First-principles data

Formula & Symmetry & System & experiment & Theory & Cell volume per atom [Å³ per atom] \\
\hline
tungstenite (WS$_2$) & P6$_3$/mmc & -1% (0001) biaxial strain & unstrained WS2 (P63/mmc): volume 17.68 Å³/atom (diffraction) & PET-OMAD-S+D3(BJ) (machine-learned potential) & 16.3 \\
Ge1 Ru4 Zn2 Zr1 & P4/mmm & - & - & r2SCAN & 14.3 \\
Ir2 Nb1 V1 & P4/mmm & - & - & TM & 14.6 \\
Al2 In2 La1 & I4/mmm & - & - & r2SCAN & 24.3 \\
Cu1 P2 Y1 & I-4m2 & - & Cu1 P2 Y1 (Cmme): volume 17.13 Å³/atom (diffraction) & PBEsol & 17.0 \\
BiGaO3 & Pcca & -2.4% uniaxial strain along [001] & - & r2SCAN & 13.8 \\
Pt1 S6 Ti1 Zr1 & P3m1 & - & - & HSE06+D3(BJ) & 19.0 \\
Ga1 Li1 O2 & I-42d & - & Ga1 Li1 O2 (Pna21): volume 10.75 Å³/atom (diffraction) & r2SCAN & 10.8 \\
HfTaNbC3 & Imm2 & - & - & PBEsol & 11.3 \\
N2 Nb1 V1 & Imm2 & uniaxial strain ε = +1.2% along [001] & - & SevenNet-l3i5 (machine-learned potential) & 10.1 \\
Co3 Ge1 La2 & R-3m & - & - & r2SCAN & 16.8 \\
Rb1 Sb1 Zn1 & F-43m & - & - & r2SCAN & 30.9 \\
Ag1 Cs1 F6 & R-3m & at 1.5 gigapascals & - & PET-OMat-S (machine-learned potential) & 17.9 \\
O2 Si1 & Cc & -0.8% (010) biaxial strain & unstrained O2 Si1 (Cc): volume 14.74 Å³/atom (diffraction) & mBEEF & 15.0 \\
V1 W3 & P4/mmm & - & - & PET-OMAD-S (machine-learned potential) & 15.0 \\
CrB-type ScSi & Cmcm & -2% uniaxial strain along [010] & - & r2SCAN & 17.8 \\